Benchmark for NbBr4 (C2/m)

Volume
- lab: 28.93 Å³/atom (298 K, diffraction)
- calculated, r2SCAN+D3(BJ): 28.85 Å³/atom
- calculated, PBE+D3: 28.71 Å³/atom
- calculated, PBE+D3(BJ): 28.71 Å³/atom
- calculated, vdW-DF-cx: 27.1 Å³/atom
- calculated, DFT-r2SCAN: 30.96 Å³/atom
- calculated, DFT (LDA): 26.07 Å³/atom
- calculated, HSE06+D3: 27.63 Å³/atom
- calculated, r2SCAN+D3(BJ)-ATM: 29.33 Å³/atom
- calculated, optB86b-vdW: 28.67 Å³/atom
- calculated, rev-vdW-DF2: 28.92 Å³/atom
- calculated, PET-MAD-S 1.6+D3(BJ) (machine-learned potential): 28.93 Å³/atom
- calculated, r2SCAN+rVV10: 28.7 Å³/atom
- calculated, r2SCAN+D4: 29.58 Å³/atom